Computed values

Formula & Symmetry & expt. & Theory & Remark & Result \\
\hline
γ-CsPbI₃ & - & a = 8.864, b = 12.484, c = 8.578 Å (295 K, diffraction, on the paper's own axes) & revTPSS & - & lattice parameter a 9.084 angstrom; unit cell dimension b 12.595 angstrom; c 8.599 angstrom \\
orthorhombic I & - & band gap 1.3 eV & B3LYP & it relaxed far from the starting structure & computed E_gap 2.50 eV \\
TlHgCl₃ & Pnma & band gap 2.74 eV (single crystal, 292 K, optical absorption edge) & DFT-HSE06 & - & computed E_gap 4.09 eV \\
brucite Mg(OH)2 & P-3m1 & a = 3.13, c = 4.74 Å (brucite) & r2SCAN+D4 & - & lattice parameter a 3.135 angstrom; c 4.632 angstrom \\
zinc-blende GaP & F-43m & longitudinal speed of sound 6.32 km/s (298 K), transverse speed of sound 3.75 km/s, Debye temperature 445 K (cubic, 300 K) & RPBE & - & longitudinal sound speed 5.94 km/s; transverse acoustic velocity 3.57 km/s; Debye temperature 421 K \\
hexagonal P₄O₁₀ & - & a = 10.29, c = 13.35 Å & DFT-PBE & it relaxed far from the starting structure & lattice parameter a 11.550 angstrom; c 14.149 angstrom \\
erlichmanite (OsS₂) & - & volume 14.79 Å³/atom (diffraction) & r2SCAN+D3 & - & mean atomic volume 14.8 A^3/atom \\
CeIn₃ & Pm-3m & - & r2SCAN+rVV10 & in its own antiferromagnetic order & total magnetic moment per atom 0.00 μB per atom \\
rock-salt NbC & Fm-3m & bulk modulus 281 GPa (powder, synchrotron X-ray diffraction in a diamond anvil cell to 38 GPa) & OFR2 & - & bulk modulus B 310 GPa \\
USi3 & Pm-3m & - & revTPSS & - & spin magnetic moment of U 0.00 μB \\
pyrite-type NiSe₂ & Pa-3 & - & HSE06+D3 & D3 may have made this false; in its own antiferromagnetic order & total magnetic moment per atom 0.00 μB per atom \\
ZrI3 & Pmmn & a = 6.679, b = 12.594, c = 7.292 Å (293 K, diffraction, on the paper's own axes) & optB88-vdW & - & lattice parameter a 6.534 angstrom; unit cell dimension b 12.675 angstrom; c 7.335 angstrom \\
orthorhombic perovskite ScAlO₃ & - & - & DFT-PBE & - & elastic tensor component C33 376 GPa; elastic tensor component C44 111 GPa; elastic tensor component C66 147 GPa \\
B1 BaS & - & formation enthalpy -460 kJ/mol (298 K, tabulated standard enthalpy) & PET-MAD (a learned potential that was trained on r2SCAN), at its own relaxed structure and not DFT's & - & formation energy -2.45 eV atom⁻¹ \\
hydrophilite (CaCl₂) & - & a = 6.261, b = 6.429, c = 4.167 Å (298 K, X-ray powder diffraction, on the paper's own axes) & HSE06+D3 & - & lattice parameter a 6.098 angstrom; unit cell dimension b 6.429 angstrom; c 4.124 angstrom \\
filled skutterudite CeRu₄Sb₁₂ & - & bulk modulus 96.6 GPa (filled skutterudite, single crystal, 4.2 K, ultrasonic phase comparison) & r2SCAN+D4 & - & bulk modulus B 107 GPa \\
alpha-BeO & - & highest zone-centre phonon 1097 cm⁻¹ (bromellite, Raman) & DFT-HSE06 & without LO-TO splitting & maximum zone-center phonon frequency (no LO-TO splitting) 898 cm-1 \\
K3SbS4 & Cmc21 & a = 10.731, b = 11.279, c = 7.709 Å (powder, 295 K, synchrotron X-ray diffraction, on the paper's own axes) & B3LYP & - & lattice parameter a 11.054 angstrom; unit cell dimension b 11.673 angstrom; c 7.886 angstrom \\
rock-salt TmAs & Fm-3m & a = 5.711 Å (NaCl type) & rev-vdW-DF2 & - & lattice parameter a 5.700 angstrom \\
PbFe₁₂O₁₉ & P6₃/mmc & - & HSE06+D3 & D3 may have made this false & formation energy -1.73 eV atom⁻¹ \\
BaHo2ZnO5 & Pnma & - & r2SCANh & 4f levels left out & computed minimum direct band gap 4.51 eV \\
TaNi3 & P21/m & - & DFT-r2SCAN & - & energy of cohesion 5.79 eV atom⁻¹ \\
ottemannite Sn₂S₃ & - & volume 23.34 Å³/atom (diffraction) & OFR2 & - & mean atomic volume 23.7 A^3/atom \\
Sr₂(VO)₃(SeO₃)₅ & Pnma & volume 14.57 Å³/atom (293 K, diffraction) & DFT-PBE & - & mean atomic volume 15.3 A^3/atom \\